crystal & symmetry & system & method & remark & ω$_{max}$(Γ) [cm⁻¹] & measured \\
\hline
NbCoPb & F$\bar{4}$3m, no. 216 & at the lattice parameters of NbIrPb & PET-OMat-S (machine-learned potential) & without LO-TO splitting & 177 & - \\
silver(I) cyanide (AgCN) & R3m, no. 160 & - & HSE06+D3 & without LO-TO splitting & 2310 & highest zone-centre phonon = 2164 cm⁻¹ (powder, infrared spectroscopy) \\